| Crystal | Symmetry | System | Method | Remark | Highest zone-center phonon frequency [cm⁻¹] | expt. |
|---|---|---|---|---|---|---|
| ordered Sr₀.₈Ba₀.₂Te | #139 | - | MACE-MPA-0 (machine-learned potential) | without LO-TO splitting | 134 | - |
| Co2AgAl | P3m1 | - | SevenNet-l3i5 (machine-learned potential) | without LO-TO splitting | 309 | - |
| Zn₂Cd₃S₄Se | #160 | - | MACE-MPA-0 (machine-learned potential) | without LO-TO splitting | 306 | - |
| ε1-Cu3Ge | Pmmn | -1.5% uniaxial strain along [001], other dimensions held | MACE-MPA-0 (machine-learned potential) | without LO-TO splitting | 217 | - |
| AgCu2Ga | P4/mmm | - | r²SCAN | doubtful: differences from other cells or methods may come from unequal k-meshes, smearings or other settings; without LO-TO splitting | 207 | - |
| Cu₂AgI₄ | #82 | - | r²SCAN | without LO-TO splitting | 162 | - |
| FeW | #65 | - | GGA-PBEsol | without LO-TO splitting | 247 | - |
| CdAg₄N₂ | #166 | - | PET-OMAD-S (machine-learned potential) | without LO-TO splitting | 484 | - |
| CuSr | #166 | - | PET-MAD-S 1.6 (machine-learned potential) | without LO-TO splitting | 168 | - |
| VO (vanadium monoxide) | #129 | under +0.75% shear between [100] and [001] | HSEsol | doubtful: the cell may not be fully relaxed; without LO-TO splitting | 536 | - |
| Ca₂SrSSe₂ | #71 | -2.4% equibiaxial strain in (001) | PET-MAD-S 1.6 (machine-learned potential) | without LO-TO splitting | 251 | - |
| AuKS₂ | #47 | - | PET-OMat-S (machine-learned potential) | without LO-TO splitting | 318 | - |
| Ta2VPt | P4/mmm | - | HSE | without LO-TO splitting | 284 | - |
| Ti₃Sb | #63 | - | GGA-PBEsol | without LO-TO splitting | 284 | - |
| CaSbN | P21/m | - | PET-OMAD-S (machine-learned potential) | without LO-TO splitting | 634 | - |
| GaAlAsBi | P3m1 | - | r²SCAN | without LO-TO splitting | 350 | - |
| HfSc₂Te₄ | #65 | +2% equibiaxial strain in (001), other strain components zero | r²SCAN | without LO-TO splitting | 205 | - |
| AlGaB₂P₄ | #6 | -1.6% equibiaxial strain in (100) | PBE0 | without LO-TO splitting | 762 | - |
| famatinite Cu₃SbS₄ | - | - | r²SCAN | without LO-TO splitting | 317 | Cu3SbS4 (I-42m): highest zone-centre phonon = 344 cm⁻¹ (film, Raman) |
| VKCl₆ | #148 | fixed RbVCl₆ cell | r²SCAN | without LO-TO splitting | 345 | - |
| ordered Ta₀.₅Nb₀.₅Mo₃ | #123 | - | PET-MAD-S 1.6 (machine-learned potential) | without LO-TO splitting | 231 | - |
| Li₂MgSbS₄ | #121 | - | PET-OMat-S (machine-learned potential) | without LO-TO splitting | 334 | - |
| Y3Rh2In | P4/mmm | - | PET-OMAD-S (machine-learned potential) | without LO-TO splitting | 187 | - |
| Rb2InBiI6 | R-3 | -3.6% biaxial strain in the (11-20) plane, other dimensions held | r²SCAN | without LO-TO splitting | 117 | - |